DFT results

[mTASK] Pt4Co [I4/mmm]: average DOS within approximately ±0.4 eV of the Fermi level = 1.011 states/eV per atom, DOS spin polarization near EF = -32.30 %, maximum local spin moment = 2.347 μB
[PBEsol] PbMg2SiP4 [I-4]: effective mass of electrons = 0.34 m₀
[MACE-MPA-0 (machine-learned potential)] NiTiTa2 [P4mm]: volume per atom = 15.9 Å3/atom
[rev-vdW-DF2] indium(II) sulfide (InS) [R-3m], (0001) in-plane biaxial strain of -1%: wavenumber of the lowest-lying optical phonon at the Brillouin zone centre (negative if imaginary) = 45.59 cm-1
[evGW@r²SCAN] GaInN2 [P3m1], uniaxially strained by -2% along [0001]: theoretical Eg (direct) = 1.545 eV [observed: In0.5Ga0.5N (alloy, wurtzite, P63mc): band gap = 1.75 eV (film, 295 K, optical absorption)]
[r²SCAN+rVV10] YAu2Ge2 [I4/mmm]: volume per atom = 19.5 Å3/atom
[PBEsol] GaCu3 [Fm-3m]: wavenumber of the lowest-lying optical phonon at the Brillouin zone centre (negative if imaginary) = 156.6 cm-1
[PET-MAD-S 1.6 (machine-learned potential)] AgSr6N [C2/m]: arithmetic mean of the Voigt and Reuss shear moduli = 9.14 GPa, aggregate Young's modulus Y (VRH) = 23.21 GPa, Poisson's ratio (Hill) = 0.270, speed of sound (longitudinal, polycrystalline) = 2.941 km s⁻¹, polycrystalline transverse sound velocity = 1.652 km s⁻¹, elastic-constant Debye temperature TD = 159.9 K
[optB88-vdW] Pt2Ni3 [R-3m]: average DOS within approximately ±0.2 eV of the Fermi level = 1.509 states/eV per atom, DOS spin polarization near EF = -67.13 %, maximum local spin moment = 0.698 μB
[HSE06] GeCu2O4 [C2/c], -1.2% uniaxial strain along [100]: volume per atom = 11.0 Å3/atom
[HSE06] Al5GaN3As3 [P3m1]: average DOS within approximately ±0.4 eV of the Fermi level = 0.047 states/eV per atom
[PET-OMAD-S (machine-learned potential)] RbMgAuS2 [Cmme]: wavenumber of the lowest-lying optical phonon at the Brillouin zone centre (negative if imaginary) = 20.83 cm-1